Calculated properties

Q: What does DFT-LDA give for Co4Ge7Si (C2) (remark: doubtful: it includes the strain energy of another functional's geometry)?
A: The energy of formation is -0.24 eV per atom.

Q: What does PET-MAD-S 1.6 (machine-learned potential) give for MgZn4S4Se (R3m) (+1.5% uniaxial strain along [1-100])?
A: The volume is 20.9 Å³ per atom.

Q: What does r2SCAN meta-GGA give for CaMg2Bi2 (P-3m1) (-0.5% biaxial strain parallel to (0001))?
A: The lowest optical phonon at the zone centre (negative if imaginary) is 58.98 cm⁻¹.

Q: What does DFT (PBE) give for Mg7Nb (Fm-3m)?
A: The shear modulus (Hill average) is 29.46 GPa, the Young's modulus (Hill average) is 74.02 GPa, the elastic constant C11 is 69.45 GPa, the elastic constant C12 is 41.17 GPa, the elastic constant C44 is 47.94 GPa and the Poisson's ratio (Hill average) is 0.256.

Q: What does DFT (PBEsol) give for Mg2PBr (R3m)?
A: The calculated band gap is 0.37 eV.

Q: What does DFT (PBE) give for ordered PbHf0.5Ti0.5O3 (Pmm2)?
A: The volume is 13.9 Å³ per atom.

Task: estimate the WC result for ScCuSTe (Pmm2) (-3% uniaxial deformation along [001]).
Answer: calculated band gap 0.00 eV

Q: What does SevenNet-0 (machine-learned potential) give for InGaScAlO6 (R3)?
A: The volume is 10.9 Å³ per atom.

Q: What does HSE06 hybrid DFT give for a sheet of MoS2 (-2% uniaxial strain along a shortest lattice vector)?
A: The calculated band gap is 2.25 eV.

Q: What does DFT (PBEsol) give for C15 TiCo2?
A: The volume is 11.7 Å³ per atom.
When it is measured, the volume is 12.55 Å³/atom (diffraction).

Q: What does DFT (PBE) give for Ba2SrZr2SnO9 (P3m1) (under 16 GPa pressure)?
A: The lattice constant a is 5.764 Å, the lattice constant c is 7.046 Å, the density is 6.613 g/cm³, the mean distance to the nearest neighbour is 2.197 Å, the shortest distance from O to its first shell of neighbours is 2.020 Å and the longest distance from O to its first shell of neighbours is 2.050 Å.

Task: estimate the DFT (PBE) result for ZrPtNiSi2 (I-4m2).
Answer: resistivity times mean free path, ρλ (in the basal plane) 12.60 10⁻¹⁶ Ω m², resistivity times mean free path, ρλ (along c) 7.941 10⁻¹⁶ Ω m², Poisson's ratio (Hill average) 0.338, longitudinal speed of sound in a polycrystal 5.412 km/s, transverse speed of sound in a polycrystal 2.680 km/s and elastic Debye temperature 362.6 K

Q: What does HSE06 hybrid DFT give for ordered Ga0.8Al0.2As0.2P0.2Sb0.6 (P1)?
A: The calculated band gap is 0.96 eV.

Q: What does DFT (PBEsol) give for Ba3HfSn2O9 (P4/mmm)?
A: The hole mass (harmonic mean over directions) is 1.794 m_e.

Q: What does DFT (PBE) give for Mg2CuO3 (Immm) (-0.8% uniaxial deformation along [010])?
A: The lattice constant a is 3.027 Å, the lattice constant b is 4.209 Å, the lattice constant c is 9.054 Å, the density is 4.612 g/cm³, the mean distance to the nearest neighbour is 2.105 Å and the shortest distance from Mg to its first shell of neighbours is 2.105 Å.

Task: estimate the GFN1-xTB (tight binding) result for ordered In0.5Ga0.25Al0.25N (I-4) (+1.5% biaxial strain parallel to (001)).
Answer: volume 14.9 Å³ per atom

Q: What does LAK give for Cd5Zn3S7Se (R3m)?
A: The hole mass (harmonic mean over directions) is 0.483 m_e.

Task: estimate the AM05 result for AuMnSb (I-4m2) (on the lattice of CuMnSb).
Answer: net moment 0.00 μB per atom

Q: What does DFT (PBE) give for PtNiGe (I-4m2) (-2.25% biaxial strain parallel to (001))?
A: The density of states within about 0.2 eV of the Fermi level is 0.366 states/eV per atom, the mean Fermi velocity is 7.971 10⁵ m/s, the energy relative to the unstrained cell is 7.330 meV/atom and the mean in-plane stress, positive in tension is -3.123 GPa.

Task: estimate the MACE-MPA-0+D3(BJ) (machine-learned potential) result for TiSiO4 (Cmmm) (-1% biaxial strain in the (001) plane).
Answer: volume 9.0 Å³ per atom

Q: What does r2SCAN meta-GGA give for Ga5N2As3 (Imm2) (under 3 GPa pressure)?
A: The volume is 17.0 Å³ per atom.

Task: estimate the PBEsol0 result for CdVBiO6 (P-1) (constrained to the CdTaVO6 lattice).
Answer: calculated band gap 2.89 eV

Task: estimate the MEAM (force field) result for Pd (Fm-3m).
Answer: shear modulus (Hill average) 49.76 GPa, Young's modulus (Hill average) 137.6 GPa, elastic constant C11 234.7 GPa, elastic constant C12 176.8 GPa, elastic constant C44 71.52 GPa and Poisson's ratio (Hill average) 0.383
As measured, it has a shear modulus of 48.1 GPa (293 K), a Young's modulus of 117 GPa (99.5% purity), a C11 of 234.1 GPa, a C12 of 176 GPa (cubic, single crystal), a C44 of 71.73 GPa (cubic, single crystal, 300 K) and a Poisson's ratio of 0.375.

Task: estimate the DFT (PBEsol) result for GdB12 (Fm-3m) (+2% uniaxial strain along [110], other dimensions held).
Answer: density of states within about 0.4 eV of the Fermi level 0.089 states/eV per atom, spin polarisation near the Fermi level -18.24 %, largest spin moment on one atom 6.720 μB, energy relative to the unstrained cell 4.880 meV/atom and uniaxial stress, positive in tension 9.766 GPa